Computed values

Crystal; Space group; Functional; Result; experiment
Eu3Sc2O7; Cmc21; r²SCAN; "free-carrier plasma frequency 0.45 eV; square root of the mean-square Fermi velocity 0.30 ×10⁵ m/s; ρ_0λ product 80.1 ×10⁻¹⁶ Ω m²; minimum plasma energy ħω_p 0.06 eV; maximum plasma energy ħω_p 0.58 eV; best-axis ρλ 48.9 ×10⁻¹⁶ Ω m²"; -
CaFe2Si4O12; C2; HSE; calculated bandgap 4.09 eV; -
In3Cu8Ca; R3m; r²SCAN; "absorptive part of the interband relative permittivity at 0.5 eV 110; absorptive part of the interband relative permittivity at 0.75 eV 54; absorptive part of the interband relative permittivity at 1 eV 38; absorptive part of the interband relative permittivity at 1.25 eV 26; absorptive part of the interband relative permittivity at 1.5 eV 30; absorptive part of the interband relative permittivity at 2 eV 24"; -
ilmenite-type MgSnO3; R-3; r²SCAN; "Sn 5s PDOS per atom integrated over occupied states 0.7; barycentre of the filled part of the Sn 5s band referenced to the valence band edge E_v -5.79 eV; Sn 5p PDOS per atom integrated over occupied states 0.9; barycentre of the filled part of the Sn 5p band referenced to the valence band edge E_v -3.24 eV; O 2p PDOS per atom integrated over occupied states 5.2; barycentre of the filled part of the O 2p band referenced to the valence band edge E_v -1.74 eV"; -
PdRh4Ru; P4/mmm; r²SCAN; "free-carrier plasma frequency 7.45 eV; square root of the mean-square Fermi velocity 4.69 ×10⁵ m/s; ρ_0λ product 4.50 ×10⁻¹⁶ Ω m²; minimum plasma energy ħω_p 6.35 eV; maximum plasma energy ħω_p 7.94 eV; best-axis ρλ 3.97 ×10⁻¹⁶ Ω m²"; -
YScZn; I4mm; r²SCAN; electronic density of states at the Fermi level N(E_F) 0.83 per eV per atom; -
NaFeTe2O6; Pbca; r2SCAN+U; V/N 13.9 Å^3/atom; volume = 13.78 Å³/atom (293 K, diffraction)
Cs3Tl3GeBr8; R-3m; r2SCAN+rVV10; "in-plane (ab) hole effective mass 12 m_e; effective hole mass along the crystallographic c axis 11 m_e"; -
SnZnLi2S4; Pc; r²SCAN; energy offset between the first and second valence bands 0.01 eV; -
TiHg2RbBr8; P-1; r2SCAN+U+rVV10; "electric field gradient V_zz at Rb -3.88 ×10²¹ V/m²; electric field gradient asymmetry η at the rubidium nucleus 0.06; magnitude of the Rb quadrupole coupling constant 12.5 MHz; highest nuclear quadrupole resonance frequency of rubidium 6.26 MHz; electric field gradient V_zz at Ti 4.78 ×10²¹ V/m²; electric field gradient asymmetry η at the titanium nucleus 0.45"; -
C2H6N6; P21/c; r2SCAN+rVV10 shifted to the HSE06 gap; "refractive index nearly perpendicular to (100) at a wavelength of 589 nm 1.58; refractive index n along [010] at λ = 589 nm 1.79; index of refraction at 589 nm for light polarized 5° from the c-axis 1.81"; -
Ru2RbCs3O8; P-3m1; r²SCAN; E_f -1.49 eV per atom; -